Simulation summary

[DFT-r2SCAN] WHfTiO6 [P312] (remark: without LO-TO splitting): highest-frequency Γ mode without LO–TO splitting = 651 cm^-1
[r2SCAN+D3(BJ)] Na5LiO6 [Cm] (remark: doubtful: it includes the strain energy of another functional's geometry): ΔE_mix vs. C2/m LiO and C2/m NaO = 9.730 meV atom⁻¹
[SCAN0] Bi2ScNaO6 [R3], (0001)-plane biaxial strain: -3%: theoretical lowest direct bandgap = 2.982 eV
[DFT-PBEsol] SnPt4 [I4/m] (remark: without LO-TO splitting): highest-frequency Γ mode without LO–TO splitting = 158 cm^-1
[DFT-HSE06] ZnBa2TeO6 [Fm-3m]: theoretical E_gap = 2.62 eV; vs lab value: ZnBa2TeO6 (12-layer polytype, R-3m): band gap 3.52 eV (powder, UV-visible absorption)
[DFT-r2SCAN] Li2MgBrCl3 [Amm2]: CBM effective mass = 0.38 m0
[DFT-r2SCAN] Ca2RuZn6 [P-3m1]: density of states within about 0.2 eV of the Fermi energy = 0.379 states/eV per atom
[WC] ZnIr2Zr [P4/mmm], (110)-plane biaxial strain: +0.75%: theoretical E_gap = 0.00 eV
[HISS] Ti4Si2CN [P-3m1]: density of states within about 0.2 eV of the Fermi energy = 0.266 states/eV per atom
[DFT-r2SCAN] Cu2HgTiSSe3 [Cm], +4.5% shear strain between [001] and [010]: lowest optical phonon frequency at Γ (imaginary shown as negative) = 34.37 cm^-1
[DFT-r2SCAN] TaAlSr2O6 [I4/m] (remark: doubtful): direction-averaged hole mass mh (harmonic mean) = 1.157 m0
[vdW-DF2] AlSnY2C [P4/mmm]: heat of formation = -0.49 eV per atom
[r2SCAN+rVV10] Pt2TiS3Se3 [P3m1], (0001)-plane biaxial strain: -3%: theoretical E_gap = 0.00 eV
[DFT-HSE06] Nb2BP [P6_3/mmc]: density of states within about 0.2 eV of the Fermi energy = 0.230 states/eV per atom, Hill-averaged shear modulus GH = 154.0 GPa, Hill Young's modulus EH = 376.4 GPa, elastic tensor component C11 = 368.0 GPa, elastic tensor component C12 = 129.8 GPa, elastic tensor component C13 = 153.2 GPa
[PET-OMat-S (machine-learned potential)] CuRh2W [I4/mmm] (remark: without LO-TO splitting): highest-frequency Γ mode without LO–TO splitting = 229 cm^-1
[MACE-MPA-0 (machine-learned potential)] VSb2 [I4/mcm], in the FeSb2 lattice: lowest optical phonon frequency at Γ (imaginary shown as negative) = 102.5 cm^-1
[r2SCAN+rVV10] MnSrCs2Br6 [Fm-3m]: average volume per atom = 35.4 Å³ per atom
[DFT-r2SCAN] Al2PAs [Pmc2_1], uniaxial strain ε = +1.5% along [100]: average volume per atom = 21.8 Å³ per atom
[DFT-HSE06] In3Ga4P6As [R3m], -3% biaxial strain in the (0001) plane: theoretical E_gap = 1.62 eV
[DSH] MnCd2I5Cl [Cm], uniaxial strain ε = +3% along [100]: magnetic moment per atom = 0.56 μ_B/atom
[HSE12s] Ga2BN2P [Imm2]: theoretical lowest direct bandgap = 2.456 eV
[DFT (LDA)] Ga3AlRh4Y2 [Amm2] (remark: doubtful: it includes the strain energy of another functional's geometry): heat of formation = -0.83 eV per atom
[DFT (LDA)] Zn3Cu2 [P-3m1]: density of states within about 0.2 eV of the Fermi energy = 0.349 states/eV per atom
[OFR2] Au3AgZn4 [R-3m], at 10 GPa: density of states within about 0.2 eV of the Fermi energy = 0.230 states/eV per atom